Computed values

BAl2N3 (space group P-3m1) by PBEsol => volume per atom 7.3 A^3/atom
gamma-TiAl (space group P4/mmm), (001) in-plane biaxial strain of +1.5% by PET-MAD-S 1.6 (machine-learned potential) => volume per atom 16.3 A^3/atom
CsCl-type RuGa by PBEsol => volume per atom 13.4 A^3/atom; vs experiment: volume = 13.64 Å³/atom (diffraction)
ordered Ga0.5Al0.5P (space group P3m1) by LDA => volume per atom 19.9 A^3/atom
B2 AuZn, at 10 GPa by CHGNet 0.3.0 (machine-learned potential) => volume per atom 15.1 A^3/atom; vs experiment: AuZn (Pm-3m) at ambient pressure: volume = 16.23 Å³/atom (diffraction)
ordered Ga0.5Al0.5N (space group R3m) by PET-OMAD-S (machine-learned potential) => volume per atom 10.9 A^3/atom
zinc-blende CdTe (space group F-43m), at 2 GPa by PBE => volume per atom 35.0 A^3/atom; vs experiment: CdTe (F-43m) at ambient pressure: volume = 34.01 Å³/atom (diffraction)
ZrCu2In (space group Fm-3m) by LDA => volume per atom 15.4 A^3/atom; vs experiment: volume = 16.15 Å³/atom (diffraction)
rock-salt ScAs, at 15 GPa by PBE => volume per atom 18.1 A^3/atom; vs experiment: ScAs (Fm-3m) at ambient pressure: volume = 20.39 Å³/atom (diffraction)
chalcopyrite-type LiPN2, [100] axis strained uniaxially by +2% by AM05 => volume per atom 9.4 A^3/atom; vs experiment: unstrained LiPN2 (I-42d): volume = 9.31 Å³/atom (diffraction)
B3 AlSb by PET-OMat-S (machine-learned potential) => volume per atom 30.2 A^3/atom; vs experiment: volume = 28.86 Å³/atom (diffraction)
CaMg2Sb2 (space group P-3m1), at 3 GPa by PET-OMAD-S (machine-learned potential) => volume per atom 25.9 A^3/atom; vs experiment: CaMg2Sb2 (P-3m1) at ambient pressure: volume = 28.51 Å³/atom (diffraction)
BeSO4 (space group I-4) by r2SCAN => volume per atom 11.6 A^3/atom; vs experiment: volume = 11.59 Å³/atom (diffraction)
wurtzite ZnO (space group P63mc), +2.25% uniaxial strain along [0001] by WC => volume per atom 12.0 A^3/atom; vs experiment: unstrained ZnO (P63mc): volume = 11.90 Å³/atom (293 K, diffraction)
B2 CoAl (space group Pm-3m), (001) in-plane biaxial strain of +1.6% by PBE => volume per atom 11.8 A^3/atom
body-centered cubic Na, at 4 GPa by PET-OMat-S (machine-learned potential) => volume per atom 27.5 A^3/atom; vs experiment: Na (Im-3m) at ambient pressure: volume = 39.49 Å³/atom (293 K, diffraction)
CuZnN (space group F-43m) by r2SCAN => volume per atom 10.9 A^3/atom
TiTaGe2 (space group P4mm) by PBE => volume per atom 16.8 A^3/atom
rutile RuO2, [001] axis strained uniaxially by -1% by PBEsol => volume per atom 10.3 A^3/atom; vs experiment: unstrained RuO2 (P42/mnm): volume = 10.45 Å³/atom (diffraction)
NiCu3 (space group Pm-3m) by EAM (force field) => volume per atom 11.6 A^3/atom
hcp Y (space group P63/mmc) by PBE => volume per atom 33.0 A^3/atom; vs experiment: volume = 33.18 Å³/atom (diffraction)
Ag3Rh (space group Pm-3m) by SCAN => volume per atom 16.1 A^3/atom
SnMoSe4 (space group I-4) by PBEsol => volume per atom 29.8 A^3/atom
hcp Cd (space group P63/mmc), at 1 GPa by PBE+D4 => volume per atom 21.0 A^3/atom; vs experiment: Cd (P63/mmc) at ambient pressure: volume = 21.59 Å³/atom (diffraction)